Calculated properties

## CoPt2NiGe4 (Pm), -1.6% uniaxial strain along [100]
r2SCAN results
cell volume per atom: 14.7 A^3/atom

## Ti3AlN (Pm-3m), +1.5% biaxial strain in the (001) plane
WC results
cell volume per atom: 13.9 A^3/atom

## CuNiRu (I4mm, no. 107)
MACE-MPA-0 (machine-learned potential) results
cell volume per atom: 12.3 A^3/atom

## NiWMo (P3m1, no. 156)
EAM (force field) results
cell volume per atom: 15.5 A^3/atom

## WP2 (C2/m), at 3 GPa
PET-OMat-S (machine-learned potential) results
cell volume per atom: 14.7 A^3/atom
experiment: WP2 (C2/m) at ambient pressure: volume = 14.60 Å³/atom (diffraction)

## In8Te3Se3S2 (P3m1)
PET-OMat-S+D3(BJ) (machine-learned potential) results
cell volume per atom: 30.8 A^3/atom

## zinc-blende InSb (F-43m)
PBE+D3(BJ) results
cell volume per atom: 34.8 A^3/atom
experiment: volume = 33.85 Å³/atom (diffraction)

## B₂AlP₂Sb (P3m1, no. 156)
PBE results
cell volume per atom: 17.0 A^3/atom

## ZrSi₃C₂Ge₂ (Cmm2, no. 35), at 5 GPa
PBEsol results
cell volume per atom: 15.1 A^3/atom

## Ge₂Si₃ (Imm2, no. 44), +1% uniaxial strain along [001]
r2SCAN results
cell volume per atom: 21.2 A^3/atom

## silica (Fddd, no. 70), +3.6% uniaxial strain along [001]
SevenNet-l3i5 (machine-learned potential) results
cell volume per atom: 14.1 A^3/atom
experiment: unstrained SiO2 (P3221): volume = 12.57 Å³/atom (diffraction)

## Ta₂LiCsO₆ (Fm3̄m, no. 225)
PBE results
cell volume per atom: 13.4 A^3/atom